First-principles data

Calculations on breyite (CaSiO₃) with r2SCAN+rVV10 yield a K_0 of 87 GPa. In the lab, CaSiO3 (perovskite, Pm-3m) shows a bulk modulus of 232 GPa (X-ray diffraction compression).
With r2SCAN, we obtain for Al1 Fe6 Ga2 in No. 12 a K_0 of 144 GPa.
With r2SCAN+U, we obtain for F5 K2 Mo1 in No. 15 a K_0 of 34 GPa.
With r2SCAN+rVV10, we obtain for arsenopyrite-type RuSbTe a K_0 of 123 GPa.
Calculations on Cu1 O6 Sr2 Te1 in No. 87 with r2SCAN+U+rVV10 yield a K_0 of 140 GPa.
With r2SCAN, we obtain for Fe3 Ga1 Ni4 in No. 139 a K_0 of 187 GPa.
With r2SCAN, we obtain for Hf2 N3 Sc1 in No. 164 a K_0 of 256 GPa.
With r2SCAN, we obtain for Al2 Co1 Zr6 in No. 189 a K_0 of 109 GPa.
Calculations on anti-Ruddlesden-Popper Sr₄P₂O in No. 139 with r2SCAN+rVV10 yield a K_0 of 56 GPa.
Calculations on CeNiBC in P4/nmm with r2SCAN yield a K_0 of 136 GPa.
With r2SCAN+rVV10, we obtain for F1 N1 Sn2 Sr6 in No. 225 a K_0 of 43 GPa.
With r2SCAN, we obtain for Ag1 P1 Sr1 in No. 194 a K_0 of 62 GPa.
Calculations on HfZr3Se6 in C2/m with r2SCAN yield a K_0 of 72 GPa.
With r2SCAN, we obtain for Li1 P3 Si3 in No. 55 a K_0 of 38 GPa.
Calculations on Ge3 Na1 P3 in No. 26 with r2SCAN yield a K_0 of 33 GPa.
Calculations on Au1 Ga1 in No. 62 with PBEsol yield a K_0 of 108 GPa.
Calculations on Cu1 Ga3 P2 Se2 in No. 5 with r2SCAN yield a K_0 of 76 GPa.
Calculations on ε1-Cu₃Ge in No. 59 with r2SCAN yield a K_0 of 144 GPa.
With r2SCAN, we obtain for Be1 N2 Sr2 in No. 12 a K_0 of 61 GPa.
With r2SCAN+rVV10, we obtain for Br3 Ca3 P1 in No. 221 a K_0 of 42 GPa.
Calculations on Fe1 Ga3 Mn2 in No. 12 with r2SCAN yield a K_0 of 112 GPa.
Calculations on Mg3BN3 in P63/mmc with r2SCAN yield a K_0 of 108 GPa.
With r2SCAN, we obtain for B4 Cr1 in No. 229 a K_0 of 211 GPa. Experiment gives B4 Cr1 (Pnnm) a bulk modulus of 230 GPa (powder, high-pressure X-ray diffraction).
With r2SCAN, we obtain for Mg4 N4 Zr1 in No. 2 a K_0 of 113 GPa.